| Formula | Space group | System | Theory | Remark | Result | expt. |
|---|---|---|---|---|---|---|
| TaWMoS6 | Cm | - | optB88-vdW | - | density of states within about 0.4 eV of the Fermi level 0.280 states/eV per atom | - |
| W$_{4}$SeTe$_{7}$ | No. 8 | - | r²SCAN+rVV10 | - | lattice constant a 28.91 Å; lattice constant b 3.507 Å; lattice constant c 6.074 Å | - |
| tantalum tetratelluride(1 0 0) surface | No. 124 | d$_{slab}$ = 19.8 Å | DFT (PBE) | - | surface energy 0.10 J/m² | - |
| FePTe$_{3}$ | - | neutral P monovacancy in a sheet, 30-atom simulation cell | DFT (PBE) | - | work function 4.65 eV | - |
| tetrataenite (NiFe) | - | (1 0 1) surface plane, d$_{slab}$ = 10.3 Å | DFT (PBEsol) | doubtful: it includes the strain energy of another functional's geometry | surface energy 2.51 J/m² | - |
| Ca2ZnN2 | I4/mmm | - | DFT (PBEsol) | - | theoretical widest gap near the Fermi level 0.665 eV; theoretical gap between filled and empty levels 0.665 eV | band gap = 1.6 eV (crystalline Ca2ZnN2, powder) |
| Cd$_{2}$SSe(11-20) surface | No. 160 | d$_{slab}$ = 6.4 Å | DFT (LDA) | - | theoretical smallest direct gap 1.422 eV | - |
| HfNbN$_{2}$ | No. 156 | neutral N monovacancy, 36-atom simulation cell | DFT (PBEsol) | - | mean outward shift of the defect site's first shell of neighbours 0.011 Å; largest shift of a host atom 0.081 Å | - |
| WMoGe$_{2}$Si$_{2}$(0 1 0) surface | No. 38 | d$_{slab}$ = 4.6 Å | r²SCAN+SOC | - | density of states within about 0.2 eV of the Fermi level 0.599 states/eV per atom | - |
| FeTa2O6 | P42/mnm | (100) surface, 4.8 Å film | hybrid DFT (HSE06) | - | largest spin moment on one atom 3.621 μB | - |
| InBAs2 | R3m | - | DFT (PBEsol) | - | volume 20.3 Å³ per atom | - |
| MnIrSi(0 1 0) surface | No. 62 | d$_{slab}$ = 7.7 Å | DFT (PBE) | - | work function 4.74 eV | - |
| Si$_{2}$CN$_{4}$(1 0 0) surface | No. 41 | d$_{slab}$ = 8.3 Å | DFT (PBE) | - | ionization energy 6.51 eV | - |
| V2RuCoGe2 | Pmn21 | - | PW91 | - | density of states within about 0.4 eV of the Fermi level 1.007 states/eV per atom | - |
| Sn$_{5}$Ge$_{11}$ | No. 25 | neutral Sn monovacancy (site 1 of 3), 32-atom simulation cell | DFT (r2SCAN) | - | density of states within about 0.4 eV of the Fermi level 0.195 states/eV per atom | - |
| HfTiCo2Sb2 | R3m | - | DFT (PBEsol) | - | lattice constant a 4.178 Å; lattice constant c 20.48 Å; density 9.454 g/cm³; mean distance to the nearest neighbour 2.520 Å; shortest distance between two atoms 2.490 Å | - |